Calculated properties

PBEsol+D3(BJ) run on tetragonal Al4AsSb3 in P-4m2 finished: theoretical energy band gap = 0.89 eV
r²SCAN+D4 run on HgZn4Te5 in R3m, +1.5% uniaxial strain along [1-100] finished: theoretical energy band gap = 0.86 eV
HSE06 hybrid DFT run on TeO3 in R-3c, +1.5% uniaxial strain along [0001] finished: theoretical energy band gap = 2.80 eV; vs measured: unstrained TeO3 (VF3-type rhombohedral (phase I, beta-TeO3), R-3c): band gap 3.25 eV (powder)
HISS+SOC run on trigonal CdAt2 in P-3m1 finished: theoretical energy band gap = 1.52 eV
GW (G₀W₀@r²SCAN) run on rhombohedral IrRbS2 in R3m finished: theoretical energy band gap = 2.16 eV
RS-DDH run on cubic aluminum antimonide in F-43m, +2% uniaxial strain parallel to [110] finished: theoretical energy band gap = 1.48 eV; vs measured: unstrained AlSb (F-43m): band gap 1.6 eV (300 K)
GW (G₀W₀@r²SCAN) run on tetragonal AlInCu2S4 in I-42m finished: theoretical energy band gap = 1.27 eV
vdW-DF3-opt1 run on tetragonal xenon difluoride in I4/mmm, under 4 GPa pressure finished: theoretical energy band gap = 1.96 eV
HSEsol run on TiV4W in F-43m, +2% biaxial strain in the (001) plane finished: theoretical energy band gap = 0.00 eV
HSE06 hybrid DFT run on monoclinic ScYGeO5 in C2/c finished: theoretical energy band gap = 5.35 eV
DFT (PBEsol) run on tetragonal Sn3CdSe4 in P4/mmm, [100]–[001] shear strain: +3% finished: theoretical energy band gap = 0.00 eV
r2SCAN meta-GGA run on L10 FeNi, (110) in-plane biaxial strain of +1.5% finished: theoretical energy band gap = 0.00 eV
DFT (PBEsol) run on rhombohedral Pb5SnPt6 in R32, -2.25% (0001) biaxial strain, out-of-plane dimension fixed finished: theoretical energy band gap = 0.00 eV
DD-RSH-CAM+SOC run on β-Y2NCl3 in C2/m finished: theoretical energy band gap = 4.28 eV
DD-r²SCANH run on rhombohedral InNaLi2Cl6 in R3, constrained to the Li2AgInCl6 lattice finished: theoretical energy band gap = 7.00 eV
HSE06 hybrid DFT run on orthorhombic NbTaK2O6 in Imm2, (010) in-plane biaxial strain of +1% finished: theoretical energy band gap = 3.58 eV; vs measured: unstrained KTa0.5Nb0.5O3 (alloy): band gap 3.6 eV
HSE06 hybrid DFT run on monoclinic GaY5N6 in P2/m finished: theoretical energy band gap = 1.44 eV
HSEsol run on KBeSb in P-6m2 finished: theoretical energy band gap = 1.24 eV
HSE06 hybrid DFT run on orthorhombic VWCSi in Pmm2 finished: theoretical energy band gap = 0.00 eV
RS-DDH run on monoclinic lanthanum zirconate in C2/m finished: theoretical energy band gap = 6.44 eV
HSE06 hybrid DFT run on orthorhombic PbBa2F6 in Immm, (010) in-plane biaxial strain of -0.8% finished: theoretical energy band gap = 6.38 eV
HSE06 hybrid DFT run on tetragonal NbCo2Si3 in P-4m2 finished: theoretical energy band gap = 0.00 eV
r²SCAN+SOC run on orthorhombic Ca4SeTe3 in Cmmm finished: theoretical energy band gap = 1.70 eV
DD-RSH-CAM run on tetragonal Zn2CdMgS4 in I-42m, constrained to the MgCdZn2Se4 lattice finished: theoretical energy band gap = 3.25 eV
HSE06 hybrid DFT run on tetragonal AlGaPbO4 in P4/nbm finished: theoretical energy band gap = 3.61 eV
BLYP run on orthorhombic ZnMg3O4 in Pmmm, under 8 GPa pressure finished: theoretical energy band gap = 3.10 eV
HISS run on tetragonal BiZn4CsAs2 in P4/mmm, +1% uniaxial strain parallel to [001] (remark: doubtful) finished: theoretical energy band gap = 0.38 eV
revTPSS run on rock-salt hafnium carbide, +1% uniaxial strain parallel to [110] finished: theoretical energy band gap = 0.00 eV
LC-ωPBE run on cubic GaIn3Sb4 in P-43m finished: theoretical energy band gap = 4.32 eV
B3LYP run on K3F2Cl in P-3m1 finished: theoretical energy band gap = 6.36 eV
DFT (PBEsol) run on MgTaI4 in R-3m finished: theoretical energy band gap = 0.00 eV
HSE06 hybrid DFT run on trigonal SnGe2STe2 in P3m1, under 1 GPa pressure finished: theoretical energy band gap = 0.78 eV